Formula & Symmetry & Case & measured & Theory & Remark & Calculated band gap E$_g$ [eV] \\
\hline
lutetium fluoride & P-3m1 & external pressure of 12 GPa & - & GW (G0W0 from PBE) & doubtful & 7.21 \\
SnGe$_7$ & Amm2 & under uniaxial strain of +2% in the [100] direction, other dimensions fixed & SnGe7 (alloy, Fd-3m): band gap = 0.46 eV (film, 295 K, photoluminescence peak) & GFN1-xTB (tight binding) & - & 0.00 \\
ZnGeP2 & R3m & - & ZnGeP2 (I-42d): band gap = 2.2 eV & DFT-PBEsol & - & 0.00 \\
Cs$_2$MoNaF$_6$ & Fm-3m & (111) plane strained biaxially by -1.2% & - & optB86b-vdW & - & 1.90 \\
HgSnSe$_3$ & P3m1 & - & - & r2SCAN+D3(BJ) & - & 0.00 \\
SrCaTi2O6 & P4mm & +1.2% biaxial strain in the (001) plane & - & DFT-r2SCAN & doubtful & 2.22 \\
Sc$_2$InN$_3$ & I4/mmm & under uniaxial strain of +1.5% in the [110] direction, other dimensions fixed & - & GLLB-SC & - & 2.03 \\
HfGeSiN$_4$ & I2$_1$2$_1$2$_1$ & - & - & HSE06@PBE & - & 4.10 \\
SnGeSi$_2$O$_8$ & Pmmm & - & - & DFT-PBE & - & 1.79 \\
Ge$_2$ZrTiO$_8$ & P2 & (001) plane strained biaxially by -1.5% & - & DFT-PBE & - & 2.51 \\
potassium fluoride & Fm-3m & (111) plane strained biaxially by +2.4% & unstrained KF (Fm-3m): band gap = 11.0 eV & PBEsol+D3(BJ) & - & 6.23 \\
Ti$_2$HF & P-4m2 & - & - & DFT-PBEsol & - & 0.00 \\
CdZn$_2$O$_3$ & P6$_3$mc & - & - & DFT (LDA) & doubtful: the gap is so narrow that the bands may be crossed or inverted & 0.08 \\
ZrTiSi2 & Pmn21 & -1.6% biaxial strain in the (001) plane & - & DFT-PBE & - & 0.00 \\
CuZnSe2 & Pmc21 & - & - & DFT-PBEsol & - & 0.00 \\
rock-salt strontium sulfide & - & - & band gap = 4.1 eV & revPBE & - & 2.69 \\
Ag6STeI2 & C2 & - & - & DFT-PBE & - & 0.38 \\
LiC & Immm & +2% biaxial strain in the (001) plane & - & GLLB-SC & - & 6.11 \\
TiTaNb$_5$N$_7$ & I4mm & external pressure of 2 GPa & - & PW91 & - & 0.00 \\
rock-salt SrTe & Fm-3m & -0.8% biaxial strain in the (001) plane & unstrained SrTe (Fm-3m): smallest direct gap = 3.6 eV (optical spectroscopy) & HSE06@PBE & - & 2.35 \\
NbWS$_4$ & P-3m1 & - & - & PBE+D3(BJ) & - & 0.00 \\
Sc$_2$GaAlS$_6$ & R3 & under uniaxial strain of +2% in the [0001] direction, other dimensions fixed & - & B3LYP & - & 2.94 \\
stannous chloride & - & sheet & - & SCAN & - & 2.63 \\
Hf$_2$ZrTiS$_8$ & P-42m & - & - & revPBE & - & 0.64 \\